1. cubic Ni5O8 (space group F-43m, No. 216): PET-OMat-S (machine-learned potential) V/N 10.6 Å³/atom
2. tetragonal InRhRuHf (space group P4_2/mmc, No. 131): PBEsol V/N 16.2 Å³/atom
3. monoclinic Au2B2S2TeSe (space group C2, No. 5): rev-vdW-DF2 V/N 18.8 Å³/atom
4. monoclinic Zn2Cd3STe4 (space group Cm, No. 8), at 2 GPa: PBEsol V/N 28.4 Å³/atom
5. rhombohedral Ti3HfC2N2 (space group R-3m, No. 166): PET-OMat-S (machine-learned potential) V/N 10.5 Å³/atom
6. Au7Ni2In2 (space group Immm): PBEsol V/N 17.1 Å³/atom
7. hexagonal MnCo3 (space group P-6m2, No. 187): BEEF-vdW (remark: doubtful) V/N 10.8 Å³/atom
8. tetragonal Sc5Sb4Se (space group I4/m, No. 87), -0.75% strain applied along the [100] axis: PBEsol V/N 23.4 Å³/atom
9. orthorhombic CdMgSi2As4 (space group Aem2, No. 39): PET-MAD-S 1.6 (machine-learned potential) V/N 23.9 Å³/atom
10. tetragonal Ga2Al4IrCe (space group P4/mmm, No. 123), at 3 GPa: r²SCAN V/N 17.8 Å³/atom
11. orthorhombic ZrWTe4 (space group Cmm2, No. 35): r2SCAN+rVV10 V/N 28.5 Å³/atom
12. orthorhombic NiCo3Fe4 (space group Pmmm, No. 47): PET-OMat-S (machine-learned potential) V/N 11.5 Å³/atom
13. rhombohedral Hg3Mg4S6Se (space group R3m, No. 160): PBEsol V/N 24.3 Å³/atom
14. CrC (space group Fm-3m), -1% biaxial strain in the (001) plane: MACE-MPA-0 (machine-learned potential) V/N 8.0 Å³/atom
15. trigonal IrLiS2 (space group P-3m1, No. 164): LDA V/N 15.1 Å³/atom
16. tetragonal Ga3Co2Mn (space group P4/mmm, No. 123), at 8 GPa: PET-OMat-S (machine-learned potential) V/N 11.9 Å³/atom
17. TaW4Cr4 (space group I4/mmm), at 12 GPa: PBEsol V/N 13.5 Å³/atom
18. BaPbHgO2I2 (space group Cm): r²SCAN V/N 28.2 Å³/atom
19. SrMg2Au2Sn2 (space group R-3m): rMS-RPBEl V/N 24.2 Å³/atom
20. hexagonal NbP2 (space group P6/mmm, No. 191): HSEsol V/N 14.1 Å³/atom
21. orthorhombic AuS2I (space group C222_1, No. 20): rev-vdW-DF2 V/N 28.7 Å³/atom
22. tetragonal GeSnSTe (space group P4/mmm, No. 123): r²SCAN V/N 26.3 Å³/atom
23. rhombohedral BeSnS2 (space group R-3m, No. 166), at 1.5 GPa: SevenNet-l3i5 (machine-learned potential) V/N 17.3 Å³/atom
24. monoclinic ZnPb2O2Cl2 (space group C2/m, No. 12): LDA V/N 18.9 Å³/atom
25. tetragonal AlNi5Se2 (space group I4/mmm, No. 139): rev-vdW-DF2 V/N 14.5 Å³/atom
26. tetragonal CoFe6Ge (space group P4/mmm, No. 123): PET-OMat-S (machine-learned potential) V/N 11.7 Å³/atom
27. monoclinic WMoNb2Se8 (space group Pm, No. 6), (001) biaxial strain, ε = +1%: rev-vdW-DF2 V/N 21.3 Å³/atom
28. rhombohedral Pb7SSe4Te2 (space group R-3m, No. 166), -0.8% strain applied along the [11-20] axis: PBEsol V/N 29.3 Å³/atom
29. monoclinic P4S9 (space group P2_1/c, No. 14), +2% strain applied along the [100] axis: r2SCAN+D3(BJ) V/N 25.1 Å³/atom; vs experiment: unstrained P4S9 (P21/c): volume 25.03 Å³/atom (diffraction)
30. Ta3Nb3W4Mo4 (space group Amm2), Amm2 order with 67% unlike pairs: PET-OMat-S (machine-learned potential) V/N 16.9 Å³/atom
31. Rb2PbHfSe4 (space group P-1), P2/m order: r²SCAN V/N 30.5 Å³/atom
32. tetragonal MgNaSb (space group P4/nmm, No. 129), -1% strain applied along the [110] axis: PBEsol V/N 26.9 Å³/atom; vs experiment: unstrained MgNaSb (P4/nmm): volume 27.57 Å³/atom (diffraction)